formula & symmetry & system & method & result & experiment \\
\hline
Mn$_{2}$AlB$_{2}$ MAB phase & Cmmm, No. 65 & - & DFT (PBEsol) & unit cell dimension a 2.870 Å; b 11.00 Å; c-axis length 2.797 Å & a = 2.918, b = 11.038, c = 2.893 Å (orthorhombic Fe2AlB2-type MAB phase, single crystal, on the paper's own axes) \\
tetragonal Fe$_{2}$CoPt$_{3}$ & P4/mmm, No. 123 & Ni substituting for Fe (site 2 of 2), 25% Ni & r2SCAN meta-GGA & unit cell dimension a 2.702 Å; c-axis length 22.34 Å; average distance from the impurity site to the 12 nearest atoms 2.659 Å; per-atom volume change ΔV/V$_{0}$ -0.863 % & - \\
triclinic Ba$_{2}$Ru$_{3}$O$_{10}$ & P$\bar{1}$, No. 2 & - & r2SCAN meta-GGA & unit cell dimension a 5.577 Å; b 6.519 Å; c-axis length 6.591 Å & - \\
cubic V$_{6}$RhPt & Pm$\bar{3}$, No. 200 & Co substituting for Rh, 1 in 4 & r2SCAN meta-GGA & unit cell dimension a 4.750 Å; average distance from the impurity site to the 12 nearest atoms 2.610 Å; per-atom volume change ΔV/V$_{0}$ -0.925 % & - \\